DFT results

Compound, Space group, Case, experiment, Method, Average volume per atom [Å³ per atom]
Hf2CuAl3, P63/mmc, -, -, DFT (r2SCAN), 16.4
RbK4Cl5, P4/m, -, -, r²SCAN+rVV10, 26.7
monoclinic RuSi4P4, "C2, monoclinic", -, -, DFT (r2SCAN), 16.8
cubic PbTl2F6, "Fm-3m, cubic", -, -, r²SCAN+rVV10, 17.7
Li2CaAs2, I4/mmm, -, -, r²SCAN+rVV10, 18.9
orthorhombic ZnLi2O2, "Fdd2, orthorhombic", -, -, hybrid DFT (HSE06), 9.8
orthorhombic RuTa5B4, "Pmm2, orthorhombic", -, -, DFT-PBE, 12.3
PbPdF6, R-3, -, -, DFT (r2SCAN), 12.9
YCo3Si, P4mm, -, -, DFT (r2SCAN), 15.0
MnBe2, Fd-3m, no spin, -, DFT (r2SCAN), 8.2
tetragonal CuPd6FeMn2, "I-4m2, tetragonal", -, -, DFT (r2SCAN), 14.3
hexagonal KB2O3F, "P6_3, hexagonal", -, -, DFT-PBE, 12.3
rhombohedral AgMg5, "R32, rhombohedral", -, -, DFT (r2SCAN), 20.7
rhombohedral Al2Be3Si5C8, "R3m, rhombohedral", -, -, DFT (LDA), 9.4
trigonal ZrGaSe3, "P3m1, trigonal", -, -, r²SCAN+rVV10, 25.4
orthorhombic ZnTmCsSe3, "Cmcm, orthorhombic", -, "volume = 29.27 Å³/atom (153 K, diffraction)", DFT (r2SCAN), 29.9
LaCm3O6, P3m1, -, -, DFT (r2SCAN), 15.4
tetragonal NiBaS2, "P4/nmm, tetragonal", -, volume = 21.82 Å³/atom (diffraction), DFT-PBEsol, 20.6
TlAgCdSe2, Pmc21, -, -, r²SCAN+rVV10, 25.9
monoclinic ordered PbTe0.5Se0.5, "Pm, monoclinic", -, -, r²SCAN+rVV10, 32.1
TbMnCrO6, Cmcm, -, -, r²SCAN+U, 11.2
tetragonal Ru4LaB4, "P4_2/nmc, tetragonal", -, Ru4LaB4 (P42/n): volume = 12.68 Å³/atom (diffraction), DFT (r2SCAN), 12.0
Na2MoO4, Cmcm, -, "Na2MoO4 (Fd-3m): volume = 13.50 Å³/atom (298 K, diffraction)", DFT (r2SCAN), 14.9
rhombohedral Ru4La8I3, "R-3m, rhombohedral", -, -, r²SCAN+rVV10, 33.0